1. Lu1 O3 Y1 (space group R3c), uniaxial ε_[112̄0] = +1.5%, ε⊥ = 0: PBE0 calculated electronic band gap 6.65 eV
2. Ge2VAsS5 (space group P3m1): rVV10 cell volume per atom 20.1 Å³/atom
3. Al2 Ge1 Ni9 (space group P4/mmm): PBEsol cell volume per atom 10.9 Å³/atom
4. Sr2PtTeO6 (space group I4/m): PBEsol (remark: doubtful: the gap is so narrow that the bands may be inverted) mh* (harmonic average over directions) 0.053 m₀
5. WMoSe3Te (space group P3m1), -1.5% uniaxial strain along [1-100]: HSE06@PBE calculated lowest direct bandgap 1.677 eV
6. Al1 As2 Ga2 P1 (space group C2), +1.5% isotropic strain within the (001) plane: PBEsol CBM effective mass 0.08 m₀
7. ordered In₀.₂Sc₀.₈N (space group R3m): SevenNet-0 (machine-learned potential) frequency of the lowest Γ-point optical mode (negative values denote imaginary frequencies) 61.95 1/cm
8. ordered YSc₁.₅Al₀.₅N₃ (space group P3m1), +1% isotropic strain within the (0001) plane: PET-OMat-S (machine-learned potential) E_strain 3.156 meV atom⁻¹, mean in-plane stress (negative in compression) 4.122 GPa
9. potassium monoxide (space group Fm3̄m): LDA CBM effective mass 0.39 m₀
10. Al2 C1 Hf4 N1 (space group P3̄m1), +0.5% isotropic strain within the (0001) plane: LDA cell volume per atom 15.5 Å³/atom
11. disodium telluride (space group Pnma): SevenNet-l3i5 (machine-learned potential) cell volume per atom 30.1 Å³/atom; vs measured: Na2Te (Fm-3m): volume 32.60 Å³/atom (diffraction)
12. B6 Co20 V3 (space group Fm3̄m): PBE E_f -0.28 eV/atom
13. ordered MgSn₀.₅Ge₀.₅O₃ (space group R3): B3LYP calculated lowest direct bandgap 4.390 eV
14. AgAuO (space group P4/mmm): r2SCAN density of electronic states g(E) within roughly 0.2 eV on either side of the Fermi level 0.223 states/eV per atom, average electron speed at the Fermi level 7.531 10⁵ m/s
15. rock-salt HfN (space group Fm-3m), +2.4% biaxial strain in the (001) plane: optB88-vdW frequency of the lowest Γ-point optical mode (negative values denote imaginary frequencies) 428.9 1/cm
16. AuAg9InGe (space group Pm), on the lattice of AuAg9InSn: r2SCAN density of electronic states g(E) within roughly 0.4 eV on either side of the Fermi level 0.283 states/eV per atom
17. WReS4 (space group P-6m2), at 4 GPa: PBE density of electronic states g(E) within roughly 0.2 eV on either side of the Fermi level 0.527 states/eV per atom, maximum atom-resolved spin moment 0.000 Bohr magnetons
18. Ca1 Ni3 O12 Ti4 (space group Im3̄): PBE+U magnetic moment 0.30 μB/atom
19. Ge2 O8 Pb1 Si1 (space group Cmmm): PBEsol (remark: doubtful) relative permittivity εr (electronic contribution, averaged over directions) 5.124, isotropically averaged refractive index n(λ → ∞) 2.264
20. Ti3LaB (space group Pm-3m): PBE calculated electronic band gap 0.00 eV
21. ordered Zr₀.₂₅Ti₀.₇₅N (space group C2/m): PET-MAD-S 1.6 (machine-learned potential) cell volume per atom 10.2 Å³/atom
22. WHfS4 (space group P-3m1), on the lattice of WMoS4: PBE+D3(BJ) average distance from each atom to its closest neighbor 2.438 Å, mean distance between the hafnium site and the 6 closest atoms 2.473 Å
23. Cu2 Ni1 Sn1 (space group Cmcm): LDA cell volume per atom 12.9 Å³/atom; vs measured: Cu2 Ni1 Sn1 (Fm-3m): volume 13.26 Å³/atom (diffraction)
24. Al5 N2 P3 (space group Imm2): MACE-MPA-0 (machine-learned potential) E_f -0.77 eV/atom